First-principles data

When Ga2PAs (P3m1) is calculated with PBE0-1/3, the theoretical band gap is 2.8 eV. In experiments on Ga2PAs (alloy, F-43m), the band gap is 2.0 eV (300 K).
When InGaAl3N5 (Imm2) is calculated with PET-OMat-S+D3(BJ) (machine-learned potential), the formation energy per atom is -0.7 eV/atom.
When ZnMgTe2 (Pmc21) (under biaxial strain of -1.2% in the (100) plane) is calculated with PBEsol, the strain energy per atom is 1.973 meV/atom and the average in-plane stress (tensile positive) is -0.853 GPa.
When RbBrF6 (rubidium hexafluorobromate(V)) (R-3m) is calculated with HSE06, the theoretical lowest direct band-gap energy E_dir is 5.402 eV.
When BaSrCa2P2O (I4mm) is calculated with HSE06, the formation energy per atom is -1.8 eV/atom.
When Al3Ru2 (I4/mmm) is calculated with r2SCAN, the atomic volume is 14 Å^3/atom.
When AuCaBaAs (F-43m) is calculated with r2SCAN (remark: doubtful: two programs disagree under PBEsol), the orientation-averaged phonon thermal conductivity at 300 K for isotopically pure material is 0.629 W/mK.
When ZrPdGe2 (P4/nmm) is calculated with LDA (VWN) (remark: doubtful), the average DOS within approximately ±0.2 eV of the Fermi level is 0.547 states/eV per atom.
When BaSr3Te4 (P4/mmm) is calculated with vdW-DF-cx (remark: doubtful: it includes the strain energy of another functional's geometry), the formation energy per atom is -1.8 eV/atom.
We ran HSE06 on LuScV2O8 (I-4m2) and found that its theoretical band gap is 4.4 eV.
We ran PBEsol on ZrAl2O5 (Cmcm) and found that its formation energy per atom is -3.2 eV/atom.
When IrAsTe (Pmn21) (under biaxial strain of +2% in the (100) plane) is calculated with rSCAN, the atomic volume is 21 Å^3/atom.
We ran SevenNet-l3i5 (machine-learned potential) on Li2BaSnO4 (I-42m) and found that its formation energy per atom is -2.0 eV/atom.
We ran MACE-MPA-0 (machine-learned potential) on Ag2BaP2 (I4/mmm) and found that its single-crystal elastic constant C44 is 38.22 GPa, its ν_H is 0.272, its longitudinal wave speed c_L in a polycrystal is 4.205 km s⁻¹, its transverse elastic wave velocity in the polycrystal is 2.354 km s⁻¹ and its θ_D from the mean sound velocity is 281.8 K.
We ran r2SCAN on Ga3NPSb (P3m1) (at p = 8 GPa) (remark: doubtful) and found that its average DOS within approximately ±0.2 eV of the Fermi level is 0.178 states/eV per atom.
When Al5Ta3 (Pmmm) is calculated with PBEsol, the min. optical phonon freq. at Γ (imag. as negative) is 106.6 cm-1, the λ_ep is 0.474 and the electron MFP at 300 K is 5.834 nm.